DFT results

crystal & space group & case & theory & remark & result & experiment \\
\hline
Na$_{4}$Co$_{3}$IrTe$_{8}$ & R$\bar{3}$m, #166 & - & HSE06 & doubtful & theoretical band gap 0.2 eV & - \\
Pt2AgNiSi4 & Pm & +1.5% biaxial strain in the (001) plane & r2SCAN & - & lattice constant a 5.595 Å; lattice constant b 3.604 Å; lattice constant c 5.940 Å; density 9.277 g/cm³; mean distance to the nearest neighbour 2.388 Å; shortest distance from Ni to its first shell of neighbours 2.357 Å & - \\
InGaCdO4 & R3m & on the lattice of InGaZnO4 & HSE06 & - & theoretical band gap 2.7 eV & - \\
CoPd$_{7}$Pt & Imm2, #44 & ferromagnetic (110) planes stacked antiferromagnetically & PBEsol & - & volume 14 Å³/atom & - \\
CaK$_{2}$Se$_{2}$ & P$\bar{3}$m1, #164 & under biaxial strain of +0.8% in the (10$\bar{1}$0) plane & r2SCAN & - & mean electron effective mass 0.28 m_e & - \\
FeB & Cmcm & +1.5% uniaxial strain along [010], other dimensions held & PBEsol & - & mean distance to the nearest neighbour 1.968 Å; shortest distance from B to its first shell of neighbours 1.821 Å; longest distance from B to its first shell of neighbours 1.821 Å & - \\
SrPt2AlGe & P4/nmm & on the lattice of SrPt2SnGe & r2SCAN+SOC & - & density of states within about 0.2 eV of the Fermi level 0.534 states/eV per atom & - \\
Sc$_{4}$Ru$_{3}$Pd & Cmmm, #65 & - & AM05 & - & density of states within about 0.2 eV of the Fermi level 0.550 states/eV per atom & - \\
Ba$_{2}$MnNbO$_{6}$ & Fm$\bar{3}$m, #225 & ferromagnetic (111) planes stacked antiferromagnetically & AM05+SOC & - & density of states within about 0.4 eV of the Fermi level 0.276 states/eV per atom; largest spin moment on one atom 3.500 μB; largest orbital moment on one atom, in size 0.014 μB & - \\
B2Al2P3Sb & Cm & - & PBEsol & - & lowest optical phonon at the zone centre (negative if imaginary) 106.5 cm⁻¹ & - \\
1T-PdSe$_{2}$ & P$\bar{3}$m1, #164 & uniaxially strained by +2% along [1$\bar{1}$00] & HSEsol & - & volume 19 Å³/atom & unstrained PdSe2 (Pbca): volume = 21.20 Å³/atom (diffraction) \\
SnGe$_{2}$Se$_{3}$ & P2$_{1}$/m, #11 & - & vdW-DF-C09 & doubtful: it includes the strain energy of another functional's geometry & formation energy -0.3 eV/atom & - \\
InScPt$_{2}$Ga$_{2}$ & P$\bar{3}$m1, #164 & - & SCAN & - & density of states within about 0.2 eV of the Fermi level 0.390 states/eV per atom & - \\
B20 MnSi & - & uniaxially strained by +1.5% along [001], zero transverse strain & PBEsol & - & net magnetic moment 0.5 μB/atom & unstrained MnSi (B20, P213): saturation moment per atom = 0.2 μB (spontaneous moment per Mn; helimagnetic in zero field) \\
RhCu$_{4}$Al$_{5}$ & C2/m, #12 & - & r2SCAN & - & volume 14 Å³/atom & - \\
Li$_{2}$TlAsI$_{6}$ & R$\bar{3}$, #148 & - & r2SCAN & - & hole mass (harmonic mean over directions) 0.454 m_e; shear modulus (Hill average) 7.37 GPa; Young's modulus (Hill average) 18.46 GPa; elastic constant C11 29.93 GPa; elastic constant C12 9.03 GPa & - \\
Hf$_{6}$VSb$_{2}$ & P$\bar{6}$2m, #189 & at 1.5 gigapascals & BEEF-vdW & - & density of states within about 0.2 eV of the Fermi level 0.793 states/eV per atom & - \\
NbCo3Al2 & P4/mmm & - & LDA & - & volume 12 Å³/atom & - \\
Mg$_{2}$Zn$_{3}$Te$_{2}$O$_{3}$ & P1, #1 & - & MGGAC & - & theoretical band gap 1.5 eV & - \\
Y$_{5}$Se$_{7}$ & C2/m, #12 & - & MACE-MPA-0 (machine-learned potential) & - & volume 26 Å³/atom & - \\
CaInSi & P6$_{3}$/mmc, #194 & at 2 gigapascals & r2SCAN & - & lattice constant a 4.745 Å; lattice constant c 6.804 Å; density 4.580 g/cm³; mean distance to the nearest neighbour 2.901 Å; mean distance from the Si site to its 3 nearest neighbours 2.740 Å & - \\
Sr$_{2}$TeI$_{2}$ & P$\bar{3}$m1, #164 & - & rev-vdW-DF2 & - & volume 42 Å³/atom & - \\
MnFe$_{8}$Pd$_{3}$ & Pmmm, #47 & - & WC & - & theoretical band gap 0.0 eV & - \\
Nb$_{5}$Te$_{2}$ & I4/mmm, #139 & under biaxial strain of +1% in the (001) plane & rev-vdW-DF2 & - & density of states within about 0.2 eV of the Fermi level 0.869 states/eV per atom; mean in-plane stress, positive in tension 2.354 GPa & - \\
Ni$_{2}$Pd$_{2}$GeSi & P4/mmm, #123 & - & MACE-MPA-0 (machine-learned potential) & - & formation energy -0.4 eV/atom & - \\
Sr$_{2}$OsZnO$_{6}$ & C2/m, #12 & - & PBEsol & - & formation energy -2.0 eV/atom & - \\
TiCo$_{3}$Al$_{2}$ & P4/mmm, #123 & - & r2SCAN & - & density of states within about 0.2 eV of the Fermi level 0.381 states/eV per atom; spin polarisation near the Fermi level 62.60 %; largest spin moment on one atom 0.795 μB & - \\
AgY$_{3}$As$_{2}$Te$_{2}$ & P$\bar{4}$m2, #115 & - & PBEsol & doubtful: it relaxed to a cell whose proportions differ from the given one's by over 8% & volume 29 Å³/atom & - \\
Ga$_{4}$Al$_{2}$P$_{3}$As$_{3}$ & Pm, #6 & uniaxially strained by +3.6% along [100], zero transverse strain & r2SCAN & - & mean distance to the nearest neighbour 2.411 Å; shortest distance from As to its first shell of neighbours 2.450 Å; longest distance from As to its first shell of neighbours 2.503 Å & - \\
LuSc$_{2}$ZnN & P4/mmm, #123 & - & MACE-MPA-0 (machine-learned potential) & - & lowest optical phonon at the zone centre (negative if imaginary) 98.68 cm⁻¹ & - \\
HfFe$_{4}$Zr & F$\bar{4}$3m, #216 & uniaxially strained by +1% along [001] & LDA & doubtful & magnetocrystalline anisotropy (positive for an easy axis) 0.017 meV/atom; magnetocrystalline anisotropy per volume (positive for an easy axis) 0.212 MJ/m³; orbital moment of the most magnetic element 0.061 μB; energy relative to the unstrained cell 0.567 meV/atom; uniaxial stress, positive in tension 1.323 GPa & - \\
Fe$_{3}$Al$_{2}$Si & P$\bar{3}$m1, #164 & - & r2SCAN+SOC & - & net magnetic moment 0.0 μB/atom & - \\